DFT results

monoclinic AlInScN3 (C2/m), biaxial ε∥ = -1.2%, (100) plane
functional: LDA
me*: 0.76 m_e

GaP
functional: GGA-PBE
calculated lowest direct bandgap: 1.587 eV
observed: smallest direct gap 2.77 eV (E0 transition)

monoclinic AlSc5N6 (P2/m)
functional: optB88-vdW
remark: doubtful: it includes the strain energy of another functional's geometry
enthalpy of formation: -2.1 eV/atom

ZrVH3 (Cmcm)
functional: GGA-PBE
enthalpy of formation: -0.3 eV/atom

tetragonal CuSnPF (P4/mmm)
functional: LDA (VWN)
density of states within about 0.2 eV of the Fermi energy: 0.156 states/eV per atom
mean magnitude of the group velocity on the Fermi surface: 11.62 10⁵ m/s

orthorhombic CrCdRbF6 (Imma)
functional: r²SCAN
net magnetization: 0.0 μB per atom

monoclinic Ni2PtHfSi4 (Pm)
functional: PET-OMat-S (machine-learned potential)
enthalpy of formation: -0.5 eV/atom

monoclinic VPt4Si3 (Pm)
functional: GGA-PBEsol
density of states within about 0.2 eV of the Fermi energy: 0.595 states/eV per atom
spin polarization near the Fermi level: 25.51 %
maximum spin magnetic moment on a single atom: 1.499 μB

trigonal GaSrGeH (P3m1)
functional: HSE06
calculated band-gap energy: 1.0 eV

orthorhombic AgRu (Cmmm), at p = 3 GPa
functional: GGA-PBEsol
volume: 15 Å³/atom

tetragonal Sn2Mn4P (I4/mcm)
functional: GGA-PBE
maximum spin magnetic moment on a single atom: 2.420 μB

trigonal In3Ni2 (P-3m1), biaxially strained by +2% in the (0001) plane, cell otherwise fixed
functional: PET-OMat-S (machine-learned potential)
frequency of the lowest Γ-point optical mode (negative values denote imaginary frequencies): 91.96 cm⁻¹

HfNbCrN3 (P3m1)
functional: WC
net magnetization: 0.4 μB per atom

rhombohedral Os4GeSi3 (R3)
functional: GGA-PBEsol
remark: doubtful
me*: 1.25 m_e

trigonal MoWO4 (P-3m1)
functional: PBE+D3(BJ)
calculated band-gap energy: 0.4 eV

trigonal Ga2SbAs (P3m1)
functional: PBE+D3(BJ)
remark: without LO-TO splitting
ω_max(Γ): 255 cm⁻¹

orthorhombic Ti2ZrPb3O9 (Pmm2), biaxial ε∥ = +2%, (001) plane
functional: r²SCAN
E_strained − E_unstrained: 5.916 meV atom⁻¹
mean biaxial stress (tension positive): 3.735 GPa

hexagonal RuTaN2 (P-6)
functional: GGA-PBEsol
enthalpy of formation: -0.3 eV/atom

trigonal PtSnS4 (P3m1)
functional: MACE-MPA-0+D3(BJ) (machine-learned potential)
remark: without LO-TO splitting
ω_max(Γ): 340 cm⁻¹

tetragonal Sn2GeSi (P-4m2)
functional: GGA-PBEsol
G_VRH: 34.10 GPa
aggregate Young's modulus Y (VRH): 85.11 GPa
C11: 107.0 GPa
C12: 22.54 GPa
C13: 39.86 GPa
C33: 88.34 GPa

SnO2, sheet, +1% uniaxial strain in its plane, at right angles to a shortest lattice vector
functional: GGA-PBE
ionization potential: 8.3 eV

pyrite-type Bi2Pt (Pa-3)
functional: PET-MAD-S 1.6 (machine-learned potential)
volume: 26 Å³/atom
observed: volume 25.08 Å³/atom (diffraction)

Cd4Se3Te (P3m1), +1.5% uniaxial strain along [0001]
functional: HSE06
calculated lowest direct bandgap: 0.888 eV

hexagonal Ba2CsAsCl2 (P-6m2), uniaxial [11-20] strain of +2.25%, laterally clamped
functional: GGA-PBE
remark: doubtful
average ε∞: 4.665

Nb2S5 (Pbam), at 7.5 GPa
functional: GGA-PBE
density of states within about 0.4 eV of the Fermi energy: 0.443 states/eV per atom

zeta-Fe2N-type W2C, [001] axis strained uniaxially by +0.8%
functional: GGA-PBEsol
volume: 12 Å³/atom

trigonal Cd2SeTe (P3m1)
functional: GGA-PBEsol
a-axis length: 4.433 Å
unit cell dimension c: 7.257 Å
ρ: 5.800 g/cm^3
mean nearest-neighbour (NN) spacing: 2.675 Å
minimum distance from Se to its nearest neighbors: 2.630 Å
longest Se–neighbour distance in the first coordination sphere: 2.675 Å

Pb2CdSn3Te6 (P4/mmm)
functional: optB86b-vdW
enthalpy of formation: -0.3 eV/atom

Sn2GeSiO8 (P2/m), +4.5% biaxial strain in the (001) plane, other dimensions held
functional: GGA-PBE
calculated band-gap energy: 0.5 eV

perovskite FeTiO3
functional: GGA-PBEsol
remark: not the ground state
volume: 10 Å³/atom
observed: FeTiO3 (R-3): volume 10.53 Å³/atom (diffraction)

tetragonal TiZrPb2O6 (P4mm)
functional: r²SCAN
a-axis length: 4.011 Å
unit cell dimension c: 8.492 Å
ρ: 7.894 g/cm^3
mean nearest-neighbour (NN) spacing: 2.070 Å
minimum distance from O to its nearest neighbors: 1.774 Å
longest O–neighbour distance in the first coordination sphere: 2.235 Å

orthorhombic Sn3Au8EuSr2 (Pnnm)
functional: PBE+U
volume: 24 Å³/atom